PbInTiBr6 (P1)
functional: r2SCAN+U+rVV10
volume per atom: 30.6 Å³ per atom

Cs3Cu3Ta2S8 (#5)
functional: r2SCAN+rVV10
volume per atom: 27.0 Å³ per atom

MnFeCo4Ga2 (#166)
functional: r2SCAN
volume per atom: 11.4 Å³ per atom

SrTaF6 (#166)
functional: r2SCAN
volume per atom: 21.1 Å³ per atom

RhBr3 (P-31c)
functional: r2SCAN+rVV10
volume per atom: 25.7 Å³ per atom

Sr8Fe3N8 (#12)
functional: r2SCAN
volume per atom: 18.8 Å³ per atom
expt.: volume 18.96 Å³/atom (295 K, diffraction)

BiNiSc2O6 (#146)
functional: r2SCAN+U
volume per atom: 12.2 Å³ per atom

C14H10F3NO (#2)
functional: r2SCAN+rVV10
volume per atom: 9.2 Å³ per atom

Cu4AgZn8 (#139)
functional: r2SCAN
volume per atom: 13.7 Å³ per atom

Mn5SnCl12 (#12)
functional: r2SCAN+U+rVV10
volume per atom: 23.9 Å³ per atom

CsNp3O9 (P-1)
functional: r2SCAN+U
volume per atom: 17.8 Å³ per atom

K3ScP2 (Ibam)
functional: r2SCAN+rVV10
volume per atom: 31.2 Å³ per atom

MgRhZn4 (#216)
functional: r2SCAN
volume per atom: 14.2 Å³ per atom

Zn2InRuO6 (#15)
functional: r2SCAN
volume per atom: 11.9 Å³ per atom

HfZrSbAs (#186)
functional: r2SCAN
volume per atom: 22.0 Å³ per atom

TlZnCrCl6 (#149)
functional: r2SCAN+U+rVV10
volume per atom: 26.2 Å³ per atom